DFT results

Calculations on RhCoP (space group F-43m) with hybrid DFT (HSE06) yield a formation energy of -0.58 eV/atom.
With LDA (VWN), we obtain for ZrPtS3Te (space group P3m1) (-0.5% biaxial strain in the (0001) plane) (remark: doubtful: the gap is so narrow that the bands may be crossed or inverted) a theoretical band gap of 0.06 eV.
With DD-r²SCANH, we obtain for WAlO4 (space group C2/m) (biaxial ε∥ = -0.5%, (010) plane) a theoretical band gap of 2.87 eV.
With DFT (PBEsol), we obtain for YAu (space group Cmcm) (using the YPd cell parameters) (remark: without LO-TO splitting) a highest zone-center phonon of 190 cm-1.
Calculations on SnTl2Se2O8 (space group R-3m) with WC yield a formation energy of -0.63 eV/atom.
Calculations on K3ScCl6 (space group R-3) (+1.6% uniaxial deformation along [0001]) with DFT (PBEsol) yield a volume of 30.1 Å³/atom.
With DFT (r2SCAN), we obtain for Pd2In3 (space group P-3m1) (+2.4% uniaxial strain along [0001]) (remark: doubtful: the k-mesh, or the interpolation on it, may be too coarse; without LO-TO splitting) a highest zone-center phonon of 172 cm-1.
Calculations on ZrIr2Zn (space group P4/mmm) with HSE12s (remark: without LO-TO splitting) yield a highest zone-center phonon of 224 cm-1.
With OFR2, we obtain for RuNiCuAl2 (space group I4mm) (-1.2% uniaxial deformation along [110]) a theoretical band gap of 0.00 eV.
Calculations on Ti3CoPt2Ge3 (space group R32) with HSEsol yield a theoretical band gap of 0.00 eV.
Calculations on RbInSe (space group Cmcm) (+1% uniaxial deformation along [010]) with DFT (PBEsol) yield a volume of 33.1 Å³/atom.
With MACE-MPA-0 (machine-learned potential), we obtain for CuAuAgIn (space group I-4m2) a shear modulus (Hill average) of 19.23 GPa, a Young's modulus (Hill average) of 53.93 GPa, an elastic constant C11 of 104.8 GPa, an elastic constant C12 of 84.43 GPa, an elastic constant C13 of 83.80 GPa and an elastic constant C33 of 114.2 GPa.
With PBEsol+U, we obtain for Zn2SnTe2Se2 (space group P2) an energy of mixing from Zn2SnSe4 and Zn2SnTe4 in the P-42m structure of 15.03 meV/atom.
With DFT (PBEsol), we obtain for ordered InP0.5As0.5 (space group P-4m2) a bulk modulus of 60 GPa.
Calculations on ScSb (space group P6_3/mmc) with DFT (LDA) yield a density of states within about 0.2 eV of the Fermi level of 0.251 states/eV per atom and a mean Fermi velocity of 5.106 10⁵ m/s.
Calculations on B33 HfNi with DFT (r2SCAN) yield a density of 12.32 g/cm³, a mean distance to the nearest neighbour of 2.623 Å, a lattice constant a of 3.220 Å, a lattice constant b of 9.829 Å, a lattice constant c of 4.040 Å and a mean distance from the Ni site to its 9 nearest neighbours of 2.660 Å. In the lab, it shows a = 3.202, b = 9.758, c = 4.095 Å (polycrystal, 295 K, X-ray diffraction, on the paper's own axes).